Simulation summary

compound & symmetry & case & theory & remark & result & lab value \\
\hline
Ir$_{3}$Co$_{4}$Rh & #99 & at 1.5 gigapascals & PBEsol & - & near-Fermi-level density of states (DOS, window half-width ≈ 0.2 eV) 1.260 states/eV per atom; electron spin polarization in an energy window around E$_{F}$ -13.65 %; largest on-site spin moment 1.657 μ_B & - \\
Fe$_{2}$CoPdNi$_{4}$ & #123 & - & LDA & - & magnetization M 1.25 μB per atom & - \\
HgBe$_{4}$S$_{3}$Se$_{2}$ & #44 & - & PET-MAD-S 1.6 (machine-learned potential) & - & arithmetic mean of the Voigt and Reuss shear moduli 46.27 GPa; modulus of elasticity (Hill average) 116.1 GPa; isotropic Poisson ratio (VRH) 0.255; polycrystalline longitudinal elastic wave velocity v$_{l}$ 5.500 km/s; polycrystalline shear wave velocity 3.154 km/s; Debye characteristic temperature from elastic data 401.6 K & - \\
Cs$_{3}$NbO$_{4}$ & #121 & - & DD-r²SCANH & - & theoretical electronic band gap 6.31 eV & - \\
Ge$_{4}$SnSe$_{2}$Te$_{3}$ & #166 & - & optPBE-vdW & doubtful & effective mass of electrons 0.12 m₀ & - \\
HfMnAuRh & #216 & - & PBEsol & - & near-Fermi-level density of states (DOS, window half-width ≈ 0.2 eV) 0.726 states/eV per atom; average v$_{F}$ 5.173 10⁵ m/s; electron spin polarization in an energy window around E$_{F}$ -22.37 %; elastic constant C$_{11}$ 163.7 GPa; elastic constant C$_{12}$ 172.7 GPa; elastic constant C$_{44}$ 63.26 GPa & - \\
Hf$_{3}$Nb$_{2}$Pt & #65 & at the lattice parameters of Ta$_{3}$Nb$_{2}$Pt & SG4 & - & near-Fermi-level density of states (DOS, window half-width ≈ 0.2 eV) 1.097 states/eV per atom & - \\
CdGePSb & #9 & ordering with P1 symmetry, 67% of pairs unlike & MACE-MPA-0+D3(BJ) (machine-learned potential) & - & energy difference ΔE with respect to the I212121 ordered configuration -39.44 meV atom⁻¹ & - \\
K2H2Te & C2/c & - & HLE17 & - & effective mass of electrons 0.63 m₀ & - \\
Pb$_{2}$HfTiO$_{6}$ & #123 & - & HSE06 & - & theoretical electronic band gap 2.85 eV & - \\
TiFeO$_{3}$ & #161 & - & r2SCAN & - & cell parameter a 5.105 angstrom; c-axis lattice parameter 13.69 angstrom; crystal density 4.892 g cm⁻³; average nearest-neighbour interatomic distance 1.928 angstrom & a = 5.123, c = 13.76 Å (powder diffraction), density = 4.9 g/cm³ (wangdaodeite (LiNbO3 type)) \\
γ-Cu3Sn & Fm-3m & at 8 GPa & PBEsol & - & near-Fermi-level density of states (DOS, window half-width ≈ 0.2 eV) 0.201 states/eV per atom; average v$_{F}$ 12.79 10⁵ m/s & - \\
NbSn$_{3}$S$_{3}$Se$_{5}$ & #6 & - & rev-vdW-DF2 & - & crystal density 5.213 g cm⁻³; average nearest-neighbour interatomic distance 2.605 angstrom; cell parameter a 6.053 angstrom; b lattice parameter 3.726 angstrom; c-axis lattice parameter 13.28 angstrom; β (conventional cell) 91.57 degrees & - \\
GaAl$_{4}$Sb$_{2}$As$_{3}$ & #119 & - & MACE-MPA-0 (machine-learned potential) & - & min. optical phonon freq. at Γ (imag. as negative) 53.22 1/cm & - \\
SbAlP2 & P-4m2 & at 2 GPa & LDA & - & near-Fermi-level density of states (DOS, window half-width ≈ 0.2 eV) 0.383 states/eV per atom; average v$_{F}$ 5.428 10⁵ m/s & - \\
FeAlSe3 & Cmc21 & - & SevenNet-l3i5 (machine-learned potential) & doubtful: it relaxed to a cell whose proportions differ from the given one's by over 8% & V/N 19.7 Å³/atom & - \\
plutonium & #70 & (010)-plane biaxial strain: +2.4% & r2SCAN & without LO-TO splitting & maximum zone-center phonon frequency (no LO-TO splitting) 193 1/cm & - \\
Mg3HfTi2Ag6 & Cmmm & +1% uniaxial strain along [100] & r2SCAN & - & cell parameter a 4.391 angstrom; b lattice parameter 13.02 angstrom; c-axis lattice parameter 7.571 angstrom; crystal density 7.631 g cm⁻³; average nearest-neighbour interatomic distance 2.858 angstrom; shortest Mg–X distance (X in the first shell) 2.851 angstrom & - \\
Mn$_{2}$Fe$_{2}$PdPt$_{5}$Ni$_{6}$ & #42 & - & BEEF-vdW & - & magnetization M 1.23 μB per atom & - \\
Zr3CrSi4C8 & P1 & - & TM & - & magnetization M 0.07 μB per atom & - \\
Hf$_{2}$Te & #63 & - & PET-OMat-S (machine-learned potential) & - & ΔH$_{f}$ -0.29 eV atom⁻¹ & - \\
C28H12F4N4O2S2 & P-1 & at 4 GPa & LDA & doubtful: the gap is so narrow that the bands may be inverted & effective mass of electrons 1.17 m₀ & - \\
Pt$_{2}$Al$_{3}$ & #164 & [0001], [1$\bar{1}$00] shear strain component = +1.5% & PBEsol & - & near-Fermi-level density of states (DOS, window half-width ≈ 0.2 eV) 0.174 states/eV per atom; E(ε) − E(0) 0.915 meV atom⁻¹; shearing stress (τ) 1.238 GPa & - \\
LiCd2GaTe4 & I-42m & - & HSE06 & - & effective mass of electrons 0.16 m₀ & - \\